Mn3InC (Pm-3m) | WC | density of states within about 0.2 eV of the Fermi energy: 0.831 states/eV per atom | DOS spin polarization near EF: -37.97 % | maximum local spin moment: 1.373 μ_B
ordered In0.125Ga0.875Se (P3m1) | r2SCAN+D3(BJ) | effective mass of electrons: 0.13 m_e
LaFeIn4 (Pmma) | DFT (PBE) | cell parameter a: 8.492 angstrom | b-axis lattice constant: 4.401 angstrom | unit-cell parameter c: 7.553 angstrom
ordered AlAs0.5Sb0.5 (R3m), (0001)-plane biaxial strain: -0.75% | DFT (r2SCAN) | volume per atom: 26 Å³/atom
CdAg2Sn (F-43m) | PET-OMat-S (machine-learned potential) | lowest zone-center optical phonon frequency (negative if imaginary): 58.82 cm-1
MnFeCo3Ni3 (P-4m2), (001) in-plane biaxial strain of -3%, no out-of-plane cell relaxation | DFT (PBEsol) | net magnetization: 1.3 μB per atom
Li2LuInO4 (I-4m2) | DFT (r2SCAN) | volume per atom: 11 Å³/atom
TaSbO5 (Pmc21) | DFT (PBEsol) | elastic Debye temperature θD: 446.7 K
antiperovskite Ca3NBi (Pm-3m) | MACE-MPA-0 (machine-learned potential) | Hill shear modulus: 39.40 GPa | Young's modulus E in the Hill approximation: 94.18 GPa | single-crystal elastic constant C11: 96.74 GPa | single-crystal elastic constant C12: 28.86 GPa | single-crystal elastic constant C44: 43.54 GPa | Poisson's ratio (Voigt–Reuss–Hill average): 0.195
VSnSe4 (P2/m), -3% uniaxial strain parallel to [010] | DFT (LDA) | calculated bandgap: 0.0 eV
Ta2NbN3 (Imm2), (001)-plane biaxial strain: +2.4% | MACE-MPA-0 (machine-learned potential) | volume per atom: 12 Å³/atom
ordered PbTi0.5Zr0.5O3 (P4/mcc) | PBE0 | calculated direct band gap: 3.911 eV
La2PbSnO6 (P4/mmm) | DFT (r2SCAN) | cell parameter a: 4.262 angstrom | unit-cell parameter c: 8.488 angstrom | density: 7.536 g/cm^3 | average nearest-neighbour interatomic distance: 2.255 angstrom
NbS (F-43m) | DFT (r2SCAN) | volume per atom: 21 Å³/atom [experiment: NbS (P-6m2): volume = 15.55 Å³/atom (diffraction)]
RuCoNiAl3 (P4mm) | DFT (LDA) | density of states within about 0.2 eV of the Fermi energy: 0.418 states/eV per atom
AuCuHgI4 (P222) | DFT (PBEsol) (remark: without LO-TO splitting) | highest optical phonon frequency at Γ: 165 cm-1
4H-Ag, +0.75% uniaxial strain parallel to [1-100] | EAM (force field) | volume per atom: 17 Å³/atom [experiment: unstrained Ag (P63/mmc): volume = 18.04 Å³/atom (diffraction)]
PdAgSn2Al2 (P-6m2) | PET-OMat-S (machine-learned potential) | lowest zone-center optical phonon frequency (negative if imaginary): -100.2 cm-1
Mg5Zn2O7 (R-3m), +4.5% uniaxial strain along [11-20] | rigid-ion Morse (force field) | strain energy: 14.04 meV/atom | axial stress under uniaxial loading (tensile positive): 10.28 GPa
Sb2Se2Te (R-3m), (0001) in-plane biaxial strain of +3%, no out-of-plane cell relaxation | GW (G₀W₀@PBE) | calculated bandgap: 0.4 eV
Ge4SSe3 (Cm) | rev-vdW-DF2 | effective mass of electrons: 0.24 m_e
Li2VNbO6 (R3), with the lattice vectors of Li2TaNbO6 | DFT (PBEsol) | orientationally averaged effective hole mass (harmonic average): 2.394 m_e
B5N4P (R3m), (0001) in-plane biaxial strain of -4.5%, no out-of-plane cell relaxation | DFT (PBE) | average nearest-neighbour interatomic distance: 1.569 angstrom | shortest N nearest-neighbour distance: 1.514 angstrom | maximum distance from N to its first-shell neighbors: 1.564 angstrom
Mg2Cd4ZnS7 (R-3m) | hybrid DFT (HSE06) | calculated bandgap: 1.5 eV
AlVGe2 (R3m), at 5 GPa | DFT (LDA) | volume per atom: 16 Å³/atom
rock-salt NiO | DFT (PBE) (remark: not the ground state; doubtful) | K0: 168 GPa [experiment: bulk modulus = 199 GPa (bunsenite, 298 K, isothermal)]
Al2Ge2O5 (P-3m1) | r2SCAN+rVV10 | calculated bandgap: 0.0 eV
stannite Cu2MnSnS4 (I-42m), (001)-plane biaxial strain: +2.25% | vdW-DF-cx | density of states within about 0.2 eV of the Fermi energy: 0.145 states/eV per atom | DOS spin polarization near EF: 17.17 % | maximum local spin moment: 4.129 μ_B [experiment: unstrained Cu2MnSnS4 (I-42m): ordered moment = 4.28 μB (single crystal, for Mn, 2 K, single-crystal neutron diffraction)]
Na2CoSnO4 (C2/m) | r2SCAN+rVV10 | net magnetization: 0.4 μB per atom
Ruddlesden-Popper Sr2SnO4 (I4/mmm) | DFT (PBEsol) | cell parameter a: 4.063 angstrom | unit-cell parameter c: 12.56 angstrom | density: 5.734 g/cm^3 | average nearest-neighbour interatomic distance: 2.141 angstrom | shortest Sr nearest-neighbour distance: 2.381 angstrom | maximum distance from Sr to its first-shell neighbors: 2.381 angstrom [experiment: a = 4.037, c = 12.53 Å (K2MgF4 type)]
ordered Mg0.5Zn0.5O (R-3m), -1.2% uniaxial strain parallel to [0001] | PBE0@PBE | calculated bandgap: 4.9 eV [experiment: Mg0.5Zn0.5O (alloy, P63mc): band gap = 4.5 eV (film)]
ordered AlAs0.25Sb0.75 (Cmmm) | DFT (r2SCAN) | E_form: 0.3 eV/atom